Computed values

PET-OMat-S (machine-learned potential) predicts that MgHgZn2Se4 in P3m1 has a ΔHf of -0.69 eV per atom.
PET-OMat-S (machine-learned potential) gives Fe2O5 in C2/m (constrained to the Ru2O5 lattice) a lowest zone-center optical phonon frequency (negative if imaginary) of 136.4 cm⁻¹.
r2SCAN gives RuRh2Zn in P4/mmm a 300 K lattice-scattering resistivity in the basal plane of 10.24 uOhm cm, a ρc (phonon-limited, 300 K) of 13.53 uOhm cm, an electron-phonon coupling parameter of 0.322 and a mean free path le of conduction electrons at room temperature of 9.477 nm.
PBEsol gives Ni2GaAl in Fm-3m an elastic constant C44 of 116.0 GPa and a Poisson's ratio (Hill) of 0.342.
SevenNet-l3i5 (machine-learned potential) gives K2SeCl4 in I4/mmm (constrained to the K2TeCl4 lattice) a lowest zone-center optical phonon frequency (negative if imaginary) of 47.66 cm⁻¹.
PBEsol+D4 predicts that NS in P21/c (at 3 GPa) (remark: doubtful: a label or description may not fit the structure that was computed) has a lowest zone-center optical phonon frequency (negative if imaginary) of 118.0 cm⁻¹.
BEEF-vdW predicts that Ta2W3Ti2 in R-3m has a DOS near EF (about ±0.2 eV) of 1.272 states/eV per atom.
SevenNet-0 (machine-learned potential) gives Ni2Cu2Ge in P-3m1 a bulk modulus of 136 GPa.
MACE-MPA-0 (machine-learned potential) gives Ba2YZrO6 in C2/m (+2.4% biaxial strain in (001), no Poisson relaxation) (remark: without LO-TO splitting) a maximum zone-center phonon frequency (no LO-TO splitting) of 628 cm⁻¹.
r2SCAN+rVV10 predicts that Ba2AgSbO6 in I4/m (remark: doubtful: it includes the strain energy of another functional's geometry) has a ΔHf of -1.98 eV per atom.
SCAN+rVV10 predicts that BaWF6 in P312 has a mean atomic volume of 18.4 Å^3/atom.
SevenNet-0 (machine-learned potential) gives L12 HfPt3 in Pm-3m a mean atomic volume of 16.4 Å^3/atom. As measured, HfPt3 (P63/mmc) has a volume of 15.83 Å³/atom (diffraction).